First-principles data

With PET-OMat-S (machine-learned potential), we obtain for monoclinic ordered NiGe0.25Si0.75 (Pm, no. 6) a K0 of 156 GPa.

With r2SCAN+SOC, we obtain for an atomically thin sheet of NbWS2Se2 (+0.75% in-plane biaxial strain) (remark: doubtful) a workfunction of 5.51 eV.

Calculations on tetragonal AuAl (P4/mmm, no. 123) (fixed AuIn cell) with r2SCAN yield a mean NN distance of 2.898 Å and a ⟨d⟩ from the Al site to its 10 NNs of 3.006 Å.

With PET-OMAD-S+D3(BJ) (machine-learned potential), we obtain for orthorhombic BaZn2As2 (Pnma, no. 62) (uniaxial [100] strain of +3%, laterally clamped) a strain energy per atom of 4.397 meV per atom and a uniaxial stress (+ tensile, − compressive) of 2.156 GPa.

Calculations on monoclinic Ga8P3As3Sb2 (Pm, no. 6) with AM05 (remark: doubtful: the gap is so narrow that the bands may be crossed or inverted) yield a calculated band gap of 0.06 eV.

With PW91, we obtain for an atomically thin sheet of ordered WSe1.5S0.5 a directionally averaged hole effective mass (harmonic mean) of 0.439 m_e.

With LDA, we obtain for tetragonal K3NbO8 (I-42m, no. 121) (remark: doubtful: it includes the strain energy of another functional's geometry) a ΔHf of -1.65 eV atom⁻¹.

With PBE, we obtain for Sr2NbPbO6 (P4/mmm) a ρ of 6.248 g/cm^3, a mean NN distance of 2.229 Å, a length of lattice vector a of 4.216 Å, a unit cell dimension c of 8.544 Å and a ⟨d⟩ from the Nb site to its 6 NNs of 2.047 Å.

With PBE, we obtain for tetragonal Ba2HgZnO4 (P4/mmm, no. 123) (+2% equibiaxial strain in (001), other strain components zero) a strain energy per atom of 6.789 meV per atom and an average in-plane normal stress (+ tensile, − compressive) of 2.911 GPa.

With PBEsol, we obtain for trigonal AlWCN (P3m1, no. 156) a length of lattice vector a of 3.100 Å, a unit cell dimension c of 5.646 Å, a ρ of 8.367 g/cm^3 and a mean NN distance of 1.956 Å.

With PET-MAD-S 1.6 (machine-learned potential), we obtain for tetragonal tungstic oxide (P4/nmm, no. 129) an energy relative to the Pm-3m phase of -34.17 meV per atom.

With PBE0@PBE, we obtain for monoclinic Ge4SSe2Te (Pm, no. 6) (-2% equibiaxial strain in (001)) a calculated band gap of 1.26 eV.

With MACE-MPA-0+D3(BJ) (machine-learned potential), we obtain for monoclinic TiSn3S5Se3 (Pm, no. 6) a mean atomic volume of 22.2 Å3/atom.

Calculations on rhombohedral ordered CdS0.6Te0.4 (R3m, no. 160) with r2SCAN yield a min. optical phonon freq. at Γ (imag. as negative) of 20.93 cm^-1.

With rVV10, we obtain for BN (P63/mmc) (-1% biaxial strain in the (0001) plane) a strain energy per atom of 6.165 meV per atom and an average in-plane normal stress (+ tensile, − compressive) of -11.03 GPa.

Calculations on trigonal ordered Mg0.5Zn0.5O (P3m1, no. 156) (+2% equibiaxial strain in (0001), other strain components zero) with PET-MAD-S 1.6 (machine-learned potential) yield a strain energy per atom of 9.101 meV per atom and an average in-plane normal stress (+ tensile, − compressive) of 5.910 GPa.

With PBE, we obtain for SrMnIn2 (I4/mmm) (remark: not the ground state) a density of states N(E) averaged over approximately EF ± 0.2 eV of 0.770 states/eV per atom, a spin polarisation of the electronic states near the Fermi level of -14.70 % and a max. atomic spin moment ms of 3.789 Bohr magnetons.

When NaCl (Fm-3m) is measured, the highest zone-centre phonon is 164 cm⁻¹ (film, far-infrared transmission). With r2SCAN, we obtain for rock-salt NaCl (Fm-3m) (remark: without LO-TO splitting) a highest Γ-point phonon frequency of 179 cm^-1.

Calculations on tetragonal PtNi4Cu5 (P4/mmm, no. 123) with EAM (force field) (remark: doubtful: it relaxed to a cell whose proportions differ from the given one's by over 8%) yield a min. optical phonon freq. at Γ (imag. as negative) of 62.06 cm^-1.

Calculations on Pb4S3Se (Cmmm) with HSE06 yield a calculated band gap of 0.94 eV.

As measured, CaZrO3 (Pm-3m) at ambient pressure has a volume of 12.99 Å³/atom (diffraction). Calculations on cubic calcium zirconium oxide (at 6 GPa) with rigid-ion Morse (force field) yield a mean atomic volume of 13.6 Å3/atom.

Calculations on Cd3Mg4O7 (Imm2) (+0.5% uniaxial strain along [010]) with LDA yield a calculated band gap of 1.09 eV.

Calculations on tetragonal SrPt2BiP (I4mm, no. 107) with LDA (VWN) yield a calculated band gap of 0.00 eV.

Calculations on trigonal Cu2GaAlO4 (P-3m1, no. 164) with LDA+U yield a mean atomic volume of 10.1 Å3/atom.

With PBE, we obtain for monoclinic NbVO5 (Cm, no. 8) (-1.2% equibiaxial strain in (001)) an electron effective mass of 1.31 m_e.

With optB88-vdW, we obtain for a sheet of GeBi2Te4 (+0.8% biaxial strain in its plane) (remark: doubtful) an electron affinity (EA) of 5.12 eV.

Calculations on Sc2GaAlO6 (R3) with PBEsol yield a K0 of 189 GPa.

With PBEsol, we obtain for Ag4VO4 (I-4) (+1% biaxial strain in the (100) plane) a unit cell dimension c of 4.285 Å, a ρ of 6.978 g/cm^3, a mean NN distance of 1.957 Å, a shortest bond length from Ag to its first coordination sphere of 2.233 Å, a maximum first-shell Ag–neighbour separation r_max of 2.404 Å and a lattice strain perpendicular to the (100) planes of -1.198 %.

With PBEsol, we obtain for rhombohedral Ti2Zr3Al (R32, no. 155) a density of states N(E) averaged over approximately EF ± 0.2 eV of 1.101 states/eV per atom.

Calculations on orthorhombic NbWO4 (Cmmm, no. 65) (+3% equibiaxial strain in (001), other strain components zero) with PBE yield a calculated band gap of 0.00 eV.

Calculations on B19 WIr (+3.38% [001]/[010] shear strain) with LDA (VWN) yield a density of states N(E) averaged over approximately EF ± 0.2 eV of 0.625 states/eV per atom and an average vF of 5.724 10⁵ m/s.

With PBE, we obtain for tetragonal AuIn3 (P4/mmm, no. 123) a C13 of 31.52 GPa, a C33 of 45.29 GPa, a C44 of 5.96 GPa, an orientationally averaged unscreened plasma frequency of 8.064 eV, a basal-plane Drude plasma energy ħω_p of 8.301 eV and a ħω_p,c of 7.569 eV.